Simulation summary

We ran LDA on rock-salt CrN [Fm-3m] (remark: not the ground state) and found that its net magnetization is 0.63 μB per atom.

We ran PBE on titanium fluoride (TiF3) [Pm-3m] and found that its net magnetization is 0.25 μB per atom.

We ran r²SCAN on barium manganese tin oxide (Ba2MnSn2O7) [P-421m] and found that its net magnetization is 0.00 μB per atom.

When lanthanum manganese aluminum oxide (La2MnAlO6) [P4/mmm] (pressure: 16 GPa) is calculated with PBEsol, the net magnetization is 0.25 μB per atom.

We ran HSE06 on MnCd3SeTe3 [Amm2] (at 4 GPa) and found that its net magnetization is 0.62 μB per atom.

We ran PBE on gamma′-Fe4C ((001) in-plane biaxial strain of +2%) and found that its net magnetization is 1.63 μB per atom.

When manganese cobalt selenide (MnCoSe) [F-43m] is calculated with LDA, the net magnetization is 1.33 μB per atom.

We ran r²SCAN on L10 FeNi [P4/mmm] and found that its net magnetization is 1.75 μB per atom. Measurements on FeNi (alloy, Fm-3m) find a saturation moment per atom of 1.64 μB (magnetic induction).

When HfZr2CrN4 [C2/m] (on the lattice of HfZr2TiN4) is calculated with PBEsol, the net magnetization is 0.14 μB per atom.

When gamma-Fe is calculated with PBEsol (remark: not the ground state), the net magnetization is 0.42 μB per atom. Experiment gives Fe (fcc, Fm-3m) a saturation moment per atom of 2.5 μB (film, metastable fcc, epitaxial, high-spin, lattice constant 3.65 A).

We ran revTPSS on intermetallic MnFe2Pt [Pmm2] (ε_[010] = -1.5%, uniaxial) and found that its net magnetization is 2.35 μB per atom.

When Ru3HgC [Pm-3m] is calculated with r²SCAN (remark: doubtful), the net magnetization is 0.44 μB per atom.

When rubidium iron fluoride (RbFeF4) [P4/mmm] ((001) in-plane biaxial strain of +1%) is calculated with PBEsol, the net magnetization is 0.00 μB per atom.

We ran PBE on strontium ruthenium niobium oxide (Sr2RuNbO6) [P4/mmm] (ε_[001] = -1%, uniaxial) and found that its net magnetization is 0.04 μB per atom.

When AsFe2SbO6 [R3m] is calculated with PBE (remark: not the ground state), the net magnetization is 0.99 μB per atom.

We ran PBE+U on Eu2Pd2Al [Fdd2] and found that its net magnetization is 2.87 μB per atom.

We ran PBEsol on intermetallic Fe2PtPd [Cmmm] and found that its net magnetization is 1.62 μB per atom.

When strontium bismuth chromium oxide (Sr2BiCrO5) [Ima2] is calculated with PBE+U, the net magnetization is 0.33 μB per atom.

We ran rVV10 on a two-dimensional (2D) nanosheet of Ge2MoCrTe6 (+2% in-plane uniaxial strain perpendicular to the shortest lattice vector, other dimensions fixed) and found that its net magnetization is 0.60 μB per atom.

When ordered Fe3Ga0.5In0.5 [P4/mmm] (pressure: 10 GPa) is calculated with r²SCAN, the net magnetization is 1.80 μB per atom.

We ran vdW-DF-cx on Bi2RuFeO6 [R3] (+2% biaxial strain in the (0001) plane) and found that its net magnetization is 0.37 μB per atom.

When PbCaFeNbO6 [F-43m] is calculated with revPBE, the net magnetization is 0.22 μB per atom.

When MnNbAs2 [P-3m1] (-1% biaxial strain in the (0001) plane) is calculated with r²SCAN, the net magnetization is 0.67 μB per atom.

We ran PBEsol on lithium manganese iron oxide (Li2MnFeO4) [P2] ((001) in-plane biaxial strain of -1%) and found that its net magnetization is 0.00 μB per atom.

We ran PBE on Fe3Y2SiGe4 [C2/c] and found that its net magnetization is 0.00 μB per atom.

When Sr2YCr3O8 [P4/mmm] is calculated with PBE+U, the net magnetization is 0.00 μB per atom.

We ran PBEsol on perovskite CoKF3 [Pm-3m] (remark: not the ground state) and found that its net magnetization is 0.60 μB per atom.

We ran LDA on intermetallic Mn5FeSn2 [Amm2] and found that its net magnetization is 1.48 μB per atom.

When CaCu5-type Ni5La [P6/mmm] ((0001) in-plane biaxial strain of -1.6%) is calculated with PBE, the net magnetization is 0.22 μB per atom.

We ran WC on L12 FePd3 ((001) in-plane biaxial strain of -2.4%) and found that its net magnetization is 1.06 μB per atom. Experiment gives unstrained FePd3 (Cu3Au type (L1_2), Pm-3m) a saturation moment per atom of 0.975 μB.

We ran PBE on zirconium titanium chromium nitride (ZrTi2Cr2N5) [R3m] (ε_[0001] = +3%, uniaxial) (remark: doubtful) and found that its net magnetization is 0.45 μB per atom.

When magnesium cobalt vanadium oxide (MgCo3V4O12) [C2/m] is calculated with PBE+U, the net magnetization is 0.15 μB per atom.